According to DFT (r2SCAN), Ca$_2$Sn (P4/nmm) has a net moment of 0.00 μB per atom.

At the DFT (r2SCAN) level, Pd$_9$Pb (Cmmm) (remark: the magnetic order is undecided) shows a net moment of 0.00 μB per atom.

At the r²SCAN+rVV10 level, In7P5S3 (R3m) shows a net moment of 0.00 μB per atom.

At the r²SCAN+U level, CeFeInCl$_6$ (P4$_2$nm) (remark: the magnetic order is undecided) shows a net moment of 0.56 μB per atom.

At the r²SCAN+rVV10 level, Ir2OS3 (P21/c) shows a net moment of 0.00 μB per atom.

According to DFT (r2SCAN), CaCoCrVSe6 (C2) (remark: the magnetic order is undecided) has a net moment of 0.40 μB per atom.

According to r²SCAN+U+rVV10, FeAsO3 (R-3) has a net moment of 0.00 μB per atom.

At the r²SCAN+U level, VSiO$_3$ (C2/c) shows a net moment of 0.00 μB per atom.

According to DFT (r2SCAN), NdRh2Ge2 (I4/mmm) (remark: 4f moments left out) has a net moment of 0.00 μB per atom. In the lab, it shows a saturation moment per atom of 0.518 μB (in a saturating field, 4.2 K, extraction magnetometry).

According to DFT (r2SCAN), CaCr$_6$Sn (R$\bar{3}$) has a net moment of 0.00 μB per atom.

According to r²SCAN+rVV10, InS (P6$_3$/mmc) has a net moment of 0.00 μB per atom.

According to DFT (r2SCAN), Al$_2$B$_5$ (P2$_1$/m) has a net moment of 0.00 μB per atom.